DFT results

cubic intermetallic Ti<sub>3</sub>Bi in Pm-3n, cubic / PET-OMAD-S (machine-learned potential) / longitudinal speed of sound in a polycrystal: 4.237 km/s / transverse speed of sound in a polycrystal: 1.845 km/s / elastic Debye temperature: 237.1 K
trigonal HfSnS<sub>4</sub> (hafnium tin sulfide) in P-3m1, trigonal / r²SCAN+D3(BJ) (remark: doubtful) / lattice thermal conductivity along the c axis at 300 K: 1.506 W/(m K)
CuAuCdGeS3Te in P1, at 2 GPa / MACE-MPA-0 (machine-learned potential) / volume: 23 Å³/atom
VCrIr3Mn3 in P-6m2 / PBEsol / lowest optical phonon at the zone centre (negative if imaginary): 104.8 cm⁻¹
In2S3 in R-3c, +4.5% shear strain between [0001] and [1-100] / PET-OMAD-S (machine-learned potential) (remark: without LO-TO splitting) / highest zone-center phonon frequency: 345 cm-1; vs experiment: unstrained In2S3 (beta, I41/amd): highest zone-centre phonon = 368 cm⁻¹ (300 K, Raman)
Hf3ZrN2 in Amm2 / optB86b-vdW / computed band gap: 0.0 eV
tetragonal Nb<sub>2</sub>Ni<sub>4</sub>Al<sub>3</sub>Ge<sub>3</sub> (niobium nickel aluminum germanide) in I4/mmm, tetragonal, pressure: 20 GPa / PBEsol / volume: 12 Å³/atom
orthorhombic HfSnO<sub>4</sub> (hafnium tin oxide) in Pnc2, orthorhombic / MACE-MPA-0 (machine-learned potential) / formation energy: -2.7 eV/atom
orthorhombic intermetallic IrAl<sub>5</sub> in Pmmm, orthorhombic, +2.4% biaxial strain in (010), no Poisson relaxation / PBEsol / lowest optical phonon at the zone centre (negative if imaginary): 99.62 cm⁻¹
Au2HgSiS3Te in Cm / mBEEF / volume: 27 Å³/atom
trigonal Zr<sub>3</sub>S<sub>4</sub>Te<sub>2</sub> in P-3m1, trigonal / HSE06 / density of states within about 0.2 eV of the Fermi level: 0.124 states/eV per atom
BaS2O6 in R3 / PBEsol+D3(BJ) (remark: doubtful) / mean electron effective mass: 1.19 m_e
tetragonal intermetallic AgZn<sub>2</sub>Al in I-4m2, tetragonal / HSE06 / formation energy: 0.0 eV/atom
hexagonal intermetallic MoNiRu in P-6m2, hexagonal / HSE06 / elastic constant C13: 201.3 GPa / elastic constant C33: 402.4 GPa / elastic constant C44: 21.29 GPa / Poisson's ratio (Hill average): 0.419 / longitudinal speed of sound in a polycrystal: 5.702 km/s / transverse speed of sound in a polycrystal: 2.129 km/s
MgBeSbH in P3m1 / r2SCAN / computed band gap: 0.0 eV
tetragonal WGe<sub>2</sub> (tungsten germanide) in I4/mmm, tetragonal, +1% strain along the [110] axis, no transverse cell relaxation / PBEsol / density of states within about 0.2 eV of the Fermi level: 0.285 states/eV per atom / mean Fermi velocity: 4.508 10⁵ m/s / energy relative to the unstrained cell: 1.916 meV/atom / uniaxial stress, positive in tension: 4.062 GPa